First-principles data

| compound | symmetry | case | observed | theory | volume [Å³/atom] |
|---|---|---|---|---|---|
| tetragonal Al1 Mn1 | P4/mmm | ε_[001] = -1.5%, uniaxial | - | MACE-MPA-0 (machine-learned potential) | 13.3 |
| Ag6Si2O7 | P2/c | +1.5% uniaxial strain along [010] | unstrained Ag6Si2O7 (P2/c): volume 13.57 Å³/atom (diffraction) | PET-MAD-S 1.6 (machine-learned potential) | 13.5 |
| trigonal Ba1 Cu2 P2 Zn1 | P-3m1 | - | - | SevenNet-0 (machine-learned potential) | 18.2 |
| YAl2N3 | Amm2 | - | - | r2SCAN meta-GGA | 12.4 |
| AgCO3 | R-3c | +1% biaxial strain in the (0001) plane | - | OFR2 | 11.3 |
| Ti4Mo3 | Cm | - | - | HSE06 hybrid DFT | 16.0 |
| cubic Ca3 O6 W1 | Fm-3m | - | Ca3 O6 W1 (P21/c): volume 12.91 Å³/atom (diffraction) | r2SCAN meta-GGA | 13.8 |
| monoclinic Cl4 H2 Pb2 | P21/c | - | - | r²SCAN+rVV10 | 25.7 |
| monoclinic Re1 S1 Se1 | Cm | - | - | rev-vdW-DF2 | 19.1 |
| 2H delafossite CuAlO2 | - | - | volume 9.99 Å³/atom (diffraction) | rigid-ion Morse (force field) | 9.8 |
| tetragonal Hg3 S2 Se1 | P-4m2 | - | - | GGA-PBEsol | 26.7 |
| trigonal Ca1 F6 Li1 Lu1 | P3 | - | - | TM | 11.1 |
| rhombohedral Cr2 Ge1 Mn1 S6 | R3 | R3 configuration, 100% heteroatomic pairs | - | PET-OMat-S (machine-learned potential) | 17.4 |
| InAsF6 | R-3 | - | - | GGA-PBEsol | 15.3 |
| tetragonal Cd3 Mg1 Te4 | P-4m2 | - | - | HSE06 hybrid DFT | 35.0 |
| monoclinic Cu1 Ga1 Te2 | Pm | - | - | rev-vdW-DF2 | 25.8 |